DFT-PBEsol run on LaO3Sc in P-6m2, no. 187 finished: elastic constant C13 = 51.89 GPa, elastic constant C33 = 343.6 GPa, elastic constant C44 = 23.90 GPa, Poisson's ratio (Hill average) = 0.355, longitudinal speed of sound in a polycrystal = 6.286 km/s, transverse speed of sound in a polycrystal = 2.980 km/s
MACE-MPA-0 (machine-learned potential) run on B19 MoPt, ε_biax = +2.25% in the (010) plane, all other strains zero finished: energy relative to the unstrained cell = 29.64 meV/atom, mean in-plane stress, positive in tension = 12.79 GPa
DFT-PBEsol run on Pd in Fm-3m, at 8 GPa finished: elastic constant C44 = 90.74 GPa, Poisson's ratio (Hill average) = 0.383, longitudinal speed of sound in a polycrystal = 5.117 km/s, transverse speed of sound in a polycrystal = 2.229 km/s, elastic Debye temperature = 310.7 K [expt.: Pd (Fm-3m) at ambient pressure: C44 72 GPa (single crystal); Pd (fcc, Fm-3m) at ambient pressure: Poisson's ratio 0.39 (298 K, annealed), longitudinal speed of sound 4540 m/s (293 K), transverse speed of sound 1900 m/s, or 1.9 km/s, Debye temperature 275 K (calorimetric, approximate)]
DFT-PBEsol run on C4Ta2TiV in P4/mmm, no. 123 (remark: without LO-TO splitting) finished: highest zone-center phonon frequency = 686 cm⁻¹
GW (G0W0 from PBE) run on cubic BP finished: calculated band gap = 2.0 eV [expt.: band gap 2.2 eV (powder, optical spectroscopy)]
DFT-PBEsol run on C54 TiSi2 in Fddd finished: density of states within about 0.2 eV of the Fermi level = 0.367 states/eV per atom, shear modulus (Hill average) = 120.4 GPa, Young's modulus (Hill average) = 286.1 GPa, Poisson's ratio (Hill average) = 0.189, longitudinal speed of sound in a polycrystal = 8.667 km/s, transverse speed of sound in a polycrystal = 5.369 km/s [expt.: shear modulus 115 GPa, Young's modulus 255.6 GPa (ceramic, 293 K, hot pressed, grain size 20-30 um), Poisson's ratio 0.24, longitudinal speed of sound 8.63 km/s (at room temperature, from the elastic constants, on a single crystal), transverse speed of sound 5.34 km/s (at room temperature, from the elastic constants, on a single crystal)]
DFT (LDA) run on rutile O2Ru finished: density of states within about 0.2 eV of the Fermi level = 0.560 states/eV per atom
DFT-PBEsol run on galena (PbS) in Fm-3m, +1.5% biaxial strain in the (111) plane (remark: without LO-TO splitting) finished: highest zone-center phonon frequency = 74 cm⁻¹ [expt.: unstrained PbS (Fm-3m): highest zone-centre phonon 65.04 cm⁻¹ (300 K, zone-centre TO phonon)]